DFT results

Q: What does HSE06+D3 give for rutile-type iridium oxide?
A: The spin magnetic moment μ_S on the iridium atom is 0.42 μB.

Q: What does PBE0 give for PbBiO2Cl (Cmcm)?
A: The theoretical smallest direct gap is 3.84 eV.
In the lab, it shows an optical gap of 2.45 eV (at an unstated temperature, by diffuse reflectance, on a powder).

Task: estimate the B3LYP result for aluminate sodalite Ca4Al6WO16 (I-43m).
Answer: theoretical band gap 5.80 eV

Q: What does r²SCAN0 give for NaCl-type samarium monosulfide (4f in valence)?
A: The modulus of elasticity in shear (isotropic) is 36.6 GPa, the polycrystalline elastic modulus E is 89.1 GPa, the Poisson's ratio (polycrystalline average) is 0.218, the C11 is 128 GPa, the C12 is 14.9 GPa and the C13 is 14.9 GPa.
As measured, it has a shear modulus of 36.5 GPa (NaCl type, polycrystal), a Young's modulus of 88.18 GPa (NaCl type, polycrystal), a Poisson's ratio of 0.208 (NaCl type, polycrystal), a C11 of 127 GPa (cubic) and a C12 of 12 GPa (cubic).

Q: What does DFT-r2SCAN give for monoclinic copper(II) fluoride (P21/c)?
A: The formation energy is -1.82 eV/atom.
Experimentally, it has a formation enthalpy of -531 kJ/mol (298 K).

Q: What does vdW-DF3-opt2 give for cubanite (CuFe2S3) (Pnma)?
A: The formation energy is -0.42 eV/atom.

Q: What does MS2 give for titanium(IV) chloride (TiCl4) (P21/c)?
A: The theoretical smallest direct gap is 3.86 eV.

Task: estimate the vdW-DF2 result for Laves phase CsBi2 (Fd-3m).
Answer: V/N 43.6 Å³/atom

Q: What does DFT-PBE give for berthierite (FeSb2S4)?
A: The magnetization M is 0.00 μ_B/atom.

Q: What does PBE+D3 give for La3S4 (I-43d)?
A: The formation energy is -2.29 eV/atom.
Experimentally, it has a formation enthalpy of -401 kcal/mol (298 K).

Task: estimate the PBE0 result for ε-tellurium tetraiodide.
Answer: theoretical smallest direct gap 3.41 eV

Q: What does revPBE+D3 give for Ni3(BO3)2 (Pnnm) (remark: D3 may have made this false)?
A: The spin magnetic moment μ_S on the nickel atom is 1.56 μB.

Q: What does r²SCAN+D3 give for alpha-magnesium bismuthide?
A: The modulus of elasticity in shear (isotropic) is 19.3 GPa, the polycrystalline elastic modulus E is 50.3 GPa, the Poisson's ratio (polycrystalline average) is 0.306, the C11 is 73.9 GPa, the C12 is 36.9 GPa and the C13 is 21.3 GPa.
In experiments on it, the shear modulus is 13.4 GPa (resonant ultrasound spectroscopy) and the Young's modulus is 36 GPa (by resonant ultrasound spectroscopy).

Task: estimate the DFT-HSE06 result for titanium dibromide (TiBr2) (P-3m1).
Answer: theoretical smallest direct gap 2.86 eV

Task: estimate the DFT (LDA) result for yttrium hexaboride (YB6) (Pm-3m).
Answer: longitudinal sound velocity 8.77 km s⁻¹, transverse sound velocity v_t 4.64 km s⁻¹ and Debye temp. 656 K
As measured, YB6 (Pm-3m) has a Debye temperature of 706 K (CaB6-type cubic, single crystal, calorimetric, low-temperature specific heat).

Q: What does optB88-vdW give for α-SnSe (Pnma)?
A: The formation energy is -0.48 eV/atom.
Measurements on it find a formation enthalpy of -88.7 kJ/mol (298.15 K).